CdO4Sn2Zn (P4/nmm); HSE; calculated E_g (direct): 1.670 eV
wurtzite ClLi; GGA-PBE; calculated E_g (direct): 5.952 eV [expt.: ClLi (rock salt, Fm-3m): band gap 9.4 eV (mostly low-temperature values)]
Cu2S (Pn-3m); HSE06+D4; calculated E_g (direct): 2.569 eV [expt.: Cu2S (γ (chalcocite), P21/c): smallest direct gap 1.7 eV (film, 300 K, transmission and reflection)]
F4LiTl (R-3m); PBE0@PBE; calculated E_g (direct): 5.578 eV
Bi3S3SbTe3, atomically thin sheet, +2% biaxial strain in its plane; HSE06@PBE; calculated E_g (direct): 1.497 eV
Ca3PSb (Pmm2), -1.5% biaxial strain in the (010) plane; HSE06@PBE; calculated E_g (direct): 0.840 eV
GeO6PbTi2 (P4/mmm), on the lattice of PbGeHf2O6; PBE+U; calculated E_g (direct): 2.056 eV
MgZnSSe (R3m); HSE06@PBE; calculated E_g (direct): 2.801 eV
AgCl2Na (P4/mmm), +2.4% biaxial strain in the (110) plane; PBE0@PBE; calculated E_g (direct): 5.494 eV
ordered Ge0.75Sn0.25O2 (P2/m); HSE; calculated E_g (direct): 3.119 eV
Cl3Li2N3NaSc3 (Cm), +2.4% biaxial strain in the (010) plane; GGA-PBEsol; calculated E_g (direct): 3.440 eV
ordered Zr0.5Ti0.5O2 (Cmmm), +0.75% shear strain between [100] and [001]; HSE; calculated E_g (direct): 3.798 eV [expt.: unstrained Zr0.5Ti0.5O2 (alloy, Pbcn): band gap 3.65 eV (diffuse reflectance at room temperature)]